Task: estimate the a learned potential, on a structure that the potential relaxed and DFT didn't result for Zr5Mo3C8 (space group P63/mmc).
Answer: volume after relaxation with a machine-learning interatomic potential instead of DFT 11.61 Å^3/atom, E_f (MLIP energy and geometry, not DFT-relaxed) -0.663 eV per atom and energy relative to competing phases from a machine-learning potential, on a geometry optimized with the potential but not with DFT 50 meV/atom

Task: estimate the a learned potential, on a structure that the potential relaxed and DFT didn't result for Nb2Ni2Sn (space group P4/mbm, no. 127).
Answer: volume after relaxation with a machine-learning interatomic potential instead of DFT 15.33 Å^3/atom, E_f (MLIP energy and geometry, not DFT-relaxed) -0.213 eV per atom and energy relative to competing phases from a machine-learning potential, on a geometry optimized with the potential but not with DFT 76 meV/atom

Q: What does a learned potential, on a structure that the potential relaxed and DFT didn't give for Ca4O9V2 (space group P2_1/c, no. 14)?
A: The volume after relaxation with a machine-learning interatomic potential instead of DFT is 13.66 Å^3/atom, the E_f (MLIP energy and geometry, not DFT-relaxed) is -3.028 eV per atom and the energy relative to competing phases from a machine-learning potential, on a geometry optimized with the potential but not with DFT is 32 meV/atom.

Task: estimate the a learned potential, on a structure that the potential relaxed and DFT didn't result for BGa3Ta2Zr3 (space group P6_3/mcm, no. 193).
Answer: volume after relaxation with a machine-learning interatomic potential instead of DFT 16.94 Å^3/atom, E_f (MLIP energy and geometry, not DFT-relaxed) -0.602 eV per atom and energy relative to competing phases from a machine-learning potential, on a geometry optimized with the potential but not with DFT 53 meV/atom

Task: estimate the a learned potential, on a structure that the potential relaxed and DFT didn't result for bismuth sesquioxide (space group P23, no. 195).
Answer: volume after relaxation with a machine-learning interatomic potential instead of DFT 17.27 Å^3/atom, E_f (MLIP energy and geometry, not DFT-relaxed) -1.132 eV per atom and energy relative to competing phases from a machine-learning potential, on a geometry optimized with the potential but not with DFT 50 meV/atom
Experimentally, Bi2O3 (P-421c) has a volume of 16.91 Å³/atom (diffraction). Experimentally, Bi2O3 (P21/c) has a formation enthalpy of -577 kJ/mol (298 K).

Q: What does a learned potential, on a structure that the potential relaxed and DFT didn't give for CuN3Zr2 (space group R-3m, no. 166)?
A: The volume after relaxation with a machine-learning interatomic potential instead of DFT is 13.12 Å^3/atom, the E_f (MLIP energy and geometry, not DFT-relaxed) is -1.273 eV per atom and the energy relative to competing phases from a machine-learning potential, on a geometry optimized with the potential but not with DFT is 47 meV/atom.

Task: estimate the a learned potential, on a structure that the potential relaxed and DFT didn't result for Te23Zr12 (space group P31m, no. 157).
Answer: volume after relaxation with a machine-learning interatomic potential instead of DFT 30.48 Å^3/atom, E_f (MLIP energy and geometry, not DFT-relaxed) -0.982 eV per atom and energy relative to competing phases from a machine-learning potential, on a geometry optimized with the potential but not with DFT 50 meV/atom

Q: What does a learned potential, on a structure that the potential relaxed and DFT didn't give for HfIn2O2 (space group R-3m, no. 166)?
A: The volume after relaxation with a machine-learning interatomic potential instead of DFT is 20.69 Å^3/atom, the E_f (MLIP energy and geometry, not DFT-relaxed) is -2.056 eV per atom and the energy relative to competing phases from a machine-learning potential, on a geometry optimized with the potential but not with DFT is 288 meV/atom.

Task: estimate the a learned potential, on a structure that the potential relaxed and DFT didn't result for BiLi3O8Sn2 (space group P4_32_12, no. 96).
Answer: volume after relaxation with a machine-learning interatomic potential instead of DFT 11.67 Å^3/atom, E_f (MLIP energy and geometry, not DFT-relaxed) -1.829 eV per atom and energy relative to competing phases from a machine-learning potential, on a geometry optimized with the potential but not with DFT 9 meV/atom

Q: What does a learned potential, on a structure that the potential relaxed and DFT didn't give for As7BiCu23NaS32 (space group P-42m, no. 111)?
A: The volume after relaxation with a machine-learning interatomic potential instead of DFT is 18.51 Å^3/atom, the E_f (MLIP energy and geometry, not DFT-relaxed) is -0.300 eV per atom and the energy relative to competing phases from a machine-learning potential, on a geometry optimized with the potential but not with DFT is 25 meV/atom.

Task: estimate the a learned potential, on a structure that the potential relaxed and DFT didn't result for Ba2Ni2O10Sc4Si2Sr3 (space group I4/mmm, no. 139).
Answer: volume after relaxation with a machine-learning interatomic potential instead of DFT 15.23 Å^3/atom, E_f (MLIP energy and geometry, not DFT-relaxed) -2.907 eV per atom and energy relative to competing phases from a machine-learning potential, on a geometry optimized with the potential but not with DFT 28 meV/atom

Q: What does a learned potential, on a structure that the potential relaxed and DFT didn't give for TlBi2Te2Se2 (space group R-3m)?
A: The volume after relaxation with a machine-learning interatomic potential instead of DFT is 29.95 Å^3/atom, the E_f (MLIP energy and geometry, not DFT-relaxed) is -0.233 eV per atom and the energy relative to competing phases from a machine-learning potential, on a geometry optimized with the potential but not with DFT is 57 meV/atom.

Task: estimate the a learned potential, on a structure that the potential relaxed and DFT didn't result for rubidium perchlorate (space group P2_1/m, no. 11).
Answer: volume after relaxation with a machine-learning interatomic potential instead of DFT 16.04 Å^3/atom
Experimentally, RbClO4 (Pnma) has a volume of 16.82 Å³/atom (diffraction).

Task: estimate the a learned potential, on a structure that the potential relaxed and DFT didn't result for Mg2N8ReTi5 (space group Immm, no. 71).
Answer: volume after relaxation with a machine-learning interatomic potential instead of DFT 9.46 Å^3/atom, E_f (MLIP energy and geometry, not DFT-relaxed) -1.361 eV per atom and energy relative to competing phases from a machine-learning potential, on a geometry optimized with the potential but not with DFT 42 meV/atom

Task: estimate the a learned potential, on a structure that the potential relaxed and DFT didn't result for W18Co10Si11 (space group C2/m).
Answer: volume after relaxation with a machine-learning interatomic potential instead of DFT 12.83 Å^3/atom, E_f (MLIP energy and geometry, not DFT-relaxed) -0.239 eV per atom and energy relative to competing phases from a machine-learning potential, on a geometry optimized with the potential but not with DFT 69 meV/atom

Q: What does a learned potential, on a structure that the potential relaxed and DFT didn't give for B2Nb2Sb (space group Pmmn, no. 59)?
A: The volume after relaxation with a machine-learning interatomic potential instead of DFT is 14.18 Å^3/atom, the E_f (MLIP energy and geometry, not DFT-relaxed) is -0.568 eV per atom and the energy relative to competing phases from a machine-learning potential, on a geometry optimized with the potential but not with DFT is 133 meV/atom.